1. β-Ga2O3 (C2/m), +1.2% biaxial strain in the (001) plane: PBEsol unit-cell edge length a 12.42 Å, lattice parameter b 3.086 Å, c 5.773 Å, mass per unit volume 5.794 g/cm^3, average distance from each atom to its closest neighbor 1.874 Å, minimum first-shell distance around O 1.841 Å; vs measured: Ga2O3 (beta (monoclinic), C2/m): a = 12.214, b = 3.037, c = 5.798 Å (on the paper's own axes); unstrained Ga2O3 (β, C2/m): density = 5.95 g/cm³
2. HfSi (Pm-3m): optB88-vdW (remark: doubtful: it includes the strain energy of another functional's geometry) E − E(Pnma) 551.3 meV atom⁻¹
3. hexagonal CuGa$_2$SiN$_4$ (P$\bar{6}$m2, #187), +0.75% equibiaxial strain in (0001): MACE-MPA-0 (machine-learned potential) energy relative to the unstrained structure 1.621 meV atom⁻¹, direction-averaged in-plane stress σ$_{ip}$ (positive for tension) 3.215 GPa
4. tetragonal HfTi$_4$N$_5$ (I4/m, #87): r2SCAN unit-cell edge length a 6.811 Å, c 4.309 Å, mass per unit volume 7.309 g/cm^3, average distance from each atom to its closest neighbor 2.110 Å, minimum first-shell distance around N 2.099 Å, d$_{max}$ from N to its first coordination shell 2.185 Å
5. trigonal SnSi$_5$C$_3$Ge$_3$ (P3m1, #156): SevenNet-0 (machine-learned potential) (remark: doubtful: it relaxed to a cell whose proportions differ from the given one's by over 8%) bulk elastic modulus 104 GPa
6. orthorhombic SnGeO$_4$ (Cmmm, #65), +0.75% [100]/[001] shear strain: PBE (remark: doubtful: the result may owe much to the strain of another method's geometry) calculated bandgap 1.03 eV
7. orthorhombic ZrSnSi$_2$O$_8$ (Immm, #71): revTPSS calculated bandgap 2.61 eV
8. monoclinic ZrGe$_2$SiO$_8$ (C2, #5), +3% equibiaxial strain in (001): HSE06@PBE calculated E$_g$^dir 6.285 eV
9. NiAg (R-3m): PBEsol Fermi-surface average of v$_F$ 3.161 10⁵ m/s, maximum site-projected spin moment 0.244 μ_B
10. TiMo2Se6, sheet: PBEsol average distance from each atom to its closest neighbor 2.502 Å, out-of-plane distance between the outermost atoms 3.604 Å, unit-cell edge length a 3.303 Å, lattice parameter b 17.40 Å, average Se-site bond length (3 nearest neighbors) 2.538 Å
11. tetragonal BaCaZr$_2$O$_6$ (P4/mmm, #123), input structure: variant 1 in space group P4/mmm: PBE (remark: doubtful: it includes the strain energy of another functional's geometry) enthalpy of formation -3.21 eV atom⁻¹
12. orthorhombic GeSn$_3$C$_4$ (Pmm2, #25): rev-vdW-DF2 average volume per atom 15.7 A^3/atom